Calculated properties

ScAuOSe (P21), neutral Se-on-Au antisite (2-fold site), 32-atom cell, from the pure elements | DFT (PBEsol) (remark: doubtful: a reported test of magnetic order or of stability may not show what is said of it) | E_form 0.45 eV
MgZnS2 (Pmn21), cadmium dopant on a zinc site, substituted fraction x = 1/16 | MACE-MPA-0 (machine-learned potential) | substitution energy 0.34 eV
MnPdO4 (C2/m), isolated sheet, 2-layer-thick film | HISS (remark: not the ground state) | conduction-band effective mass 0.72 m0
ZrIr (P21/m), neutral iridium monovacancy (11-fold site), 32-atom supercell, Ir-rich conditions | DFT (r2SCAN) | E_form 2.50 eV
CaMgGe (P4/nmm), antimony dopant on a germanium site, substituted fraction x = 1/8 | DFT (PBEsol) | substitution energy -0.23 eV
TiRhCu (I4mm), neutral O interstitial, 27-atom cell | DFT (LDA) | N(E) within ~0.4 eV of E_F 0.615 states/eV per atom
Y2Pd5Cu5 (Pmmm), Ni substituting for Pd (next to 4 Cu, 5 Pd and 3 Y), 1 in 10 | DFT (r2SCAN) | N(E) within ~0.4 eV of E_F 0.336 states/eV per atom
In3Ga2AlAs6 (P1), silicon dopant on an arsenic site (site 1 of 3), substituted fraction x = 1/18 | r2SCAN+D4+SOC (remark: doubtful: it includes the strain energy of another functional's geometry) | substitution energy 1.66 eV
ZrNi5As (P4/mmm), neutral nickel monovacancy (12-fold site), 28-atom supercell, referenced to the pure elements | DFT (r2SCAN) | E_form 1.40 eV
MoPAs (010) surface (Cmc21), slab thickness = 22.9 Å | DFT (PBEsol) | E_surf 1.25 J/m^2
LaSc2Ni (P4/mmm), Mn substituting for Ni, 1 in 8 | r2SCAN+rVV10 | substitution energy 1.50 eV
NiCu2Si (100) surface (I-4m2), slab thickness = 7.2 Å | DFT (PBEsol) | E_vac − E_F 4.83 eV
HfRuPtSi2 (100) surface (I-4m2), slab thickness = 7.9 Å | HISS+SOC | E_vac − E_F 4.84 eV
AuSiAs (P1), bismuth dopant on a silicon site (site 2 of 2), substituted fraction x = 1/12 | SCAN (remark: doubtful: it includes the strain energy of another functional's geometry) | substitution energy 1.56 eV
BeZnTe2 (Cm), neutral tellurium monovacancy (site 3 of 4), 32-atom supercell, referenced to the pure elements | r2SCAN+SOC (remark: doubtful: it includes the strain energy of another functional's geometry) | E_form 3.32 eV
Bi2STeI2 (Pm) | HSE06+D3 | cell volume per atom 37.5 Å^3/atom
In2Al6As7Sb (P3m1) | rMS-RPBEl | theoretical electronic gap between occupied and empty levels 0.000 eV
InGa6Sb7 (P1), neutral Sb vacancy (site 2 of 7), 28-atom cell, from the pure elements | PET-OMat-S (machine-learned potential) | E_form 1.99 eV
MnCu3Te4 (P-43m) | DFT (r2SCAN) | N(E) within ~0.4 eV of E_F 0.590 states/eV per atom | spin polarization ratio near the Fermi energy 15.13 % | largest on-site spin moment 3.874 μ_B
LaCu2F6 (C2/m) | DFT (r2SCAN) | unit-cell parameter a 10.88 Å | b-axis length 4.073 Å | cell length c 7.442 Å | D_calc 4.748 g/cm³ | mean nearest-neighbour (NN) spacing 2.031 Å | β (conventional cell) 126.3 degrees
BaSrTiSnO6 (F-43m) | DFT (PBEsol) | static dielectric constant κ 41.6
Hf5S5Se3Te2 (Cm), neutral selenium antisite on the tellurium site (site 1 of 2), 30 atoms/cell | HSE06+D3(BJ) | theoretical largest eigenvalue gap in the neighborhood of the Fermi level 0.809 eV | theoretical electronic gap between occupied and empty levels 0.809 eV
BaAg2In2 (100) surface (P4/nmm), slab thickness = 9.5 Å | vdW-DF3-opt1 (remark: doubtful: it includes the strain energy of another functional's geometry) | E_surf 0.77 J/m^2
Y5PtS4 (100) surface (I4/mmm), slab thickness = 5.9 Å | DFT (r2SCAN) | E_vac − E_F 2.87 eV
HgZn3SSe3 (Cm) | Stillinger-Weber (force field) | wavenumber of the lowest-lying optical phonon at the Brillouin zone centre (negative if imaginary) 61.44 cm⁻¹
Ba2AuZn3 (Fmmm), neutral barium monovacancy (next to 2 Au and 10 Zn), 36 atoms/cell | DFT (PBEsol) | N(E) within ~0.4 eV of E_F 0.654 states/eV per atom
Y6CoSn2 (P31m), neutral Y-on-Sn antisite, 27-atom cell | hybrid DFT (HSE06) | N(E) within ~0.4 eV of E_F 0.797 states/eV per atom
RbCa2Cl5 (Immm), neutral oxygen at an interstitial site, 32-atom supercell, referenced to the pure elements | hybrid DFT (HSE06) | E_form 0.93 eV
CoNiCu (P4mm), (110) surface, 3.5 Å film | DFT (r2SCAN) | E_vac − E_F 4.72 eV
La4MnOSe6 (P63mc) | DFT (r2SCAN) | unit-cell parameter a 9.808 Å | cell length c 7.111 Å; vs experiment: a = 9.76, c = 7.072 Å (153 K, X-ray diffraction)
Ba2SrZn2Ga2 (R-3m) | PET-OMat-S (machine-learned potential) | cell volume per atom 34.4 Å^3/atom
GaAl7P7As (Cm), neutral hydrogen at an interstitial site, 32-atom supercell, referenced to the pure elements | hybrid DFT (HSE06) (remark: doubtful: it includes the strain energy of another functional's geometry) | E_form 2.03 eV